First-principles data

| Crystal | Space group | System | expt. | Theory | Remark | Result |
|---|---|---|---|---|---|---|
| Sn$_{2}$TiZr$_{2}$Se$_{10}$ | P3m1 | under uniaxial strain of -0.8% in the [1$\bar{1}$00] direction | - | rev-vdW-DF2 | - | atomic volume 25.0 Å³/atom |
| O'3-NiNaO$_{2}$ | C2/m | under biaxial strain of +0.75% in the (001) plane | NiNaO2 (C2/m): a = 5.319, b = 2.845, c = 5.583 Å (Rietveld refinement of powder X-ray and neutron diffraction, on the paper's own axes); unstrained NiNaO2 (monoclinic low-temperature form, C2/m): density 4.72 g/cm³ | DFT (r2SCAN) | - | lattice parameter along the a axis 5.365 Å; unit cell dimension b 2.850 Å; c 5.525 Å; volumetric mass density 4.793 g/cm3; mean nearest-neighbour (NN) spacing 2.006 Å; shortest center-to-vertex distance in the Na coordination polyhedron 2.310 Å |
| ZnHg$_{2}$Sb$_{2}$ | P3m1 | under biaxial strain of +1% in the (0001) plane | - | TM | - | atomic volume 25.1 Å³/atom |
| C$_{2}$H$_{6}$Cl$_{5}$SeTa | Cmc2$_{1}$ | under biaxial strain of +1% in the (001) plane | - | HSE06+D3 | - | atomic volume 18.2 Å³/atom |
| ZnSiO$_{3}$ ilmenite | - | under biaxial strain of -1% in the (10$\bar{1}$0) plane | - | HSE12 | - | calculated minimum direct band gap 6.823 eV |
| FeBeSi | I4mm | - | - | WC | - | calculated minimum direct band gap 0.760 eV |
| AlTlPAs | I4$_{1}$md | using the InAlPAs cell parameters | - | MS2 | - | density of states within about 0.2 eV of the Fermi energy 0.290 states/eV per atom |
| C$_{6}$H$_{12}$Te$_{2}$ | P$\bar{1}$ | - | - | rVV10 | - | calculated minimum direct band gap 0.984 eV |
| Sn$_{3}$HgPb$_{2}$S$_{6}$ | C2/m | - | - | hybrid DFT (HSE06) | doubtful | electron effective mass m* 0.17 m_0 |
| Sr4Ni3PtIn4 | Pm | - | - | DFT (r2SCAN) | - | volumetric mass density 6.923 g/cm3; mean nearest-neighbour (NN) spacing 2.864 Å; lattice parameter along the a axis 7.533 Å; unit cell dimension b 4.497 Å; c 8.362 Å; lattice parameter β (conventional cell) 90.37 deg |
| TiHf$_{3}$O$_{2}$ | C2/m | - | - | DFT (r2SCAN) | - | avg. NN distance at the Ti site (3 neighbors) 2.195 Å |
| Pt$_{2}$NbS$_{4}$Te$_{2}$ | C2/m | - | - | r2SCAN+D3(BJ) | - | atomic volume 22.3 Å³/atom |
| Pb3CdSe4 | I4/mmm | at 4 GPa | - | DFT (r2SCAN) | - | atomic volume 26.2 Å³/atom |
| Li$_{6}$PO$_{5}$I | F$\bar{4}$3m | - | - | DFT (LDA) | - | bulk modulus K 68 GPa |
| Mg2HgZnS4 | Cm | - | - | hybrid DFT (HSE06) | - | formation energy -1.06 eV per atom |
| TiAlO3 | R3m | - | - | hybrid DFT (HSE06) | - | magnetic moment per atom 0.20 μ_B/atom |